{"compound": "Sc5BiSb3Te", "space_group": "Cmcm", "method": "DFT-r2SCAN", "cell volume per atom [A^3/atom]": 26}
{"compound": "monoclinic Hg₂Zn₃Se₃Te₂", "space_group": "Cm", "method": "DFT-HSE06", "cell volume per atom [A^3/atom]": 28}
{"compound": "Ca2GeS4", "space_group": "Fddd", "method": "DFT-HSE06", "cell volume per atom [A^3/atom]": 25}
{"compound": "BaSe", "space_group": "Pm-3m", "method": "DFT-HSE06", "cell volume per atom [A^3/atom]": 31, "expt.": "BaSe (Fm-3m): volume = 35.94 Å³/atom (diffraction)"}
{"compound": "Li3NbO4", "space_group": "Pmn21", "method": "DFT-PBEsol", "cell volume per atom [A^3/atom]": 11, "expt.": "Li3NbO4 (C2/m): volume = 9.48 Å³/atom (300 K, diffraction)"}
{"compound": "orthorhombic Pb₅Se₂Te₃", "space_group": "Immm", "method": "r²SCAN+rVV10", "cell volume per atom [A^3/atom]": 32}
{"compound": "tetragonal AgBiSb₂Te₄", "space_group": "I4/mmm", "method": "DFT-r2SCAN", "cell volume per atom [A^3/atom]": 31}
{"compound": "monoclinic Ba₂Sr₂SnS₅", "space_group": "Cm", "method": "DFT-PBEsol", "cell volume per atom [A^3/atom]": 28}
{"compound": "orthorhombic Al₅PAs₄", "space_group": "Imm2", "method": "WC", "cell volume per atom [A^3/atom]": 23}
{"compound": "orthorhombic LaInOSe₂", "space_group": "Aem2", "method": "DFT-HSE06", "cell volume per atom [A^3/atom]": 23}
{"compound": "monoclinic Zn₅S₃Se₂", "space_group": "C2", "method": "DFT-PBEsol", "cell volume per atom [A^3/atom]": 20}
{"compound": "hexagonal La₃Rh₂Ga₃", "space_group": "P6̄2m", "method": "vdW-DF3-opt1", "cell volume per atom [A^3/atom]": 23}
{"compound": "orthorhombic Li₂CdGeS₄", "space_group": "Pmn2₁", "method": "DFT-HSE06", "cell volume per atom [A^3/atom]": 21, "expt.": "volume = 21.10 Å³/atom (296 K, diffraction)"}
{"compound": "monoclinic Ca₃Ni₂Sn₄", "space_group": "C2/m", "method": "DFT-PBEsol", "cell volume per atom [A^3/atom]": 23}
{"compound": "rhombohedral BaSr₃Pd₂Au", "space_group": "R3m", "method": "DFT-r2SCAN", "cell volume per atom [A^3/atom]": 31}
{"compound": "orthorhombic HfTa₂Rh₃Zn₆", "space_group": "Cmm2", "method": "DFT-r2SCAN", "cell volume per atom [A^3/atom]": 15}